| Formula | Space group | Case | experiment | Method | Theoretical direct gap Eg,dir [eV] |
|---|---|---|---|---|---|
| orthorhombic AlB4N5 | Imm2, No. 44 | (001)-plane biaxial strain: +1% | - | DFT-HSE06 | 4.674 |
| quartz (SiO2) | P3221, No. 154 | - | SiO2 (P42/mnm): optical gap 8.75 eV (single crystal, 290 K, optical absorption threshold) | DFT-HSE06 | 7.970 |
| rhombohedral barium strontium telluride (Ba4SrTe5) | R-3m, No. 166 | +3.6% axial strain along [0001] at fixed cross-section | - | DFT-PBEsol | 1.897 |
| triclinic HgGaAlS3Se | P1, No. 1 | (010)-plane biaxial strain: -2% | - | DFT-HSE06 | 2.533 |